crystal  symmetry  method  mean atomic volume [Å³ per atom]  experiment
LaFe2SiP  I4mm, No. 107  vdW-DF2  17.3  -
NbNi2Sn  Fm-3m, No. 225  r²SCAN  14.5  volume 14.58 Å³/atom (diffraction)
3R-MoS2  R3m, No. 160  rVV10  18.4  volume 17.61 Å³/atom (diffraction)
Mg4O3F2  C2/m  r²SCAN  10.3  -